Computed values

Calculations on As2 Cd1 O6 [#162] (on the lattice of MnAs2O6) with PET-OMat-S (machine-learned potential) yield an elastic constant C44 of 54.07 GPa, a Poisson's ratio (Hill average) of 0.309, a longitudinal speed of sound in a polycrystal of 6.632 km/s, a transverse speed of sound in a polycrystal of 3.489 km/s and an elastic Debye temperature of 522.6 K.
With PET-OMat-S (machine-learned potential), we obtain for Li1 Sb1 Te2 [#123] an energy relative to the R-3m order of 53.54 meV/atom.
With HSE06@PBE, we obtain for In1 K1 P2 S7 [#5] (-2.25% biaxial strain in the (001) plane, other dimensions held) a theoretical band gap of 3.05 eV.
With r²SCAN, we obtain for Ag5 Cr1 O8 Si2 [#5] a theoretical gap between filled and empty bands at the mesh's k-points, which can be wider than the band gap (0 if under 0.1 eV) of 0.41 eV.
Calculations on the palladium phosphide PdP2 [#15] (+1% biaxial strain in the (001) plane) with GGA-PBEsol (remark: without LO-TO splitting) yield a highest zone-center phonon of 453 cm-1.
With GGA-PBEsol, we obtain for AlW [P3m1] a density of states within about 0.2 eV of the Fermi level of 0.690 states/eV per atom.
Calculations on the gallium arsenide GaAs (at 3 GPa) with PBE0@PBE yield a theoretical band gap of 2.29 eV. Experiment gives GaAs (zincblende, F-43m) at ambient pressure a band gap of 1.42 eV (300 K, spectroscopic ellipsometry).
Calculations on the niobium oxide Nb2O5 [#11] (+1.2% uniaxial strain along [100]) with PBE+D3(BJ) yield an energy relative to the unstrained cell of 0.767 meV/atom and a uniaxial stress, positive in tension of 1.760 GPa.
With r²SCAN+rVV10, we obtain for Ru5Co4Ni [P4/mmm] a density of states within about 0.2 eV of the Fermi level of 1.093 states/eV per atom, a spin polarisation near the Fermi level of 8.15 % and a largest spin moment on one atom of 2.024 μB.
With r²SCAN, we obtain for intermetallic CaCdZn10 [#191] (+3.6% uniaxial strain along [11-20]) (remark: doubtful) an energy relative to the unstrained cell of -0.361 meV/atom.
Calculations on the scandium indium aluminum nitride Sc2InAl2N5 [#71] (-3% uniaxial strain along [100]) with GGA-PBEsol yield a hole mass (harmonic mean over directions) of 0.508 m_e, an energy relative to the unstrained cell of 13.06 meV/atom and a uniaxial stress, positive in tension of -13.43 GPa.
Calculations on kyanite (Al2SiO5) [#2] (at 4.5 GPa) with GGA-PBEsol yield a hole mass (harmonic mean over directions) of 2.275 m_e.
Calculations on cubic SrMoO3 with GGA-PBEsol yield a volume of 12.3 Å³/atom.
Calculations on the yttrium aluminum nitride YAl3N4 [#12] with GGA-PBE yield a hole mass (harmonic mean over directions) of 0.542 m_e.
With LDA, we obtain for orthorhombic MgSiN2 a volume of 10.4 Å³/atom.
Calculations on TiVO4 [Pnc2] (-2.4% biaxial strain in the (100) plane) with GGA-PBEsol yield a magnetic moment of 0.17 μB/atom.
With GGA-PBE, we obtain for the lead iron zirconium oxide PbFe2ZrO6 [#146] a largest spin moment on one atom of 3.740 μB.
Calculations on the ruthenium boride RuB4 [#58] (-1.2% uniaxial strain along [100]) with PET-OMAD-S (machine-learned potential) yield a volume of 8.1 Å³/atom.
With MACE-MPA-0+D3(BJ) (machine-learned potential), we obtain for La3Sc2N5 [C2/m] (+1.5% biaxial strain in the (001) plane) an energy relative to the unstrained cell of 5.576 meV/atom and a mean in-plane stress, positive in tension of 3.788 GPa.
With MACE-MPA-0 (machine-learned potential), we obtain for RuIr3O8 [R-3] (-2.4% biaxial strain in the (0001) plane) a volume of 9.9 Å³/atom.
Calculations on Al3 As1 P1 Sb1 [#8] with PET-OMat-S+D3(BJ) (machine-learned potential) yield a bulk modulus of 70 GPa.
With GGA-PBEsol, we obtain for an ultrathin sheet of tantalum molybdenum selenide Ta3MoSe8 a work function of 4.74 eV.
Calculations on Br1 I2 Pb1 Rb1 [#123] with GGA-PBEsol (remark: without LO-TO splitting) yield a highest zone-center phonon of 102 cm-1.
Calculations on S5 Se3 Sn1 Ta1 W2 [#156] with GGA-PBE yield a density of states within about 0.4 eV of the Fermi level of 0.323 states/eV per atom.
With MACE-MPA-0+D3(BJ) (machine-learned potential), we obtain for ordered Hf0.5Zr0.5O2 [#115] (+1.5% shear strain between [001] and [110]) an energy relative to the unstrained cell of 0.049 meV/atom and a shear stress of 0.102 GPa.
With PET-OMAD-S (machine-learned potential), we obtain for the indium gallium aluminum nitride InGaAlN3 [#9] (+2.4% biaxial strain in the (100) plane) a volume of 12.6 Å³/atom.
Calculations on an ultrathin sheet of Pt1 S1 Se1 with HSE03 (remark: doubtful) yield an electron affinity of 4.72 eV.
With LDA, we obtain for intermetallic TiCo [#221] (+1.5% biaxial strain in the (001) plane) (remark: doubtful) an energy relative to the unstrained cell of 1.578 meV/atom and a mean in-plane stress, positive in tension of 1.504 GPa.
With r²SCAN, we obtain for intermetallic PtNiAl4 [#97] a density of states within about 0.2 eV of the Fermi level of 0.364 states/eV per atom.
Calculations on L12 Pt3Fe [Pm-3m] with GGA-PBE yield a density of states within about 0.2 eV of the Fermi level of 1.030 states/eV per atom, a mean Fermi velocity of 3.342 10⁵ m/s, a spin polarisation near the Fermi level of -35.42 % and a largest spin moment on one atom of 3.244 μB. In the lab, it shows an ordered moment of 3.3 μB (Cu3Au type, for Fe, 0 K, saturation moment).
Calculations on wurtzite HgTe (+2.4% biaxial strain in the (11-20) plane) with GGA-PBE yield a lattice constant a of 4.762 Å, a lattice constant c of 7.903 Å, a density of 7.186 g/cm³, a mean distance to the nearest neighbour of 2.898 Å, a shortest distance from Hg to its first shell of neighbours of 2.898 Å and a longest distance from Hg to its first shell of neighbours of 2.930 Å. In the lab, unstrained HgTe (F-43m) shows a density of 8.17 g/cm³.
With WC, we obtain for the cobalt manganese sulfide Co3Mn2S2 [#166] a theoretical band gap of 0.00 eV.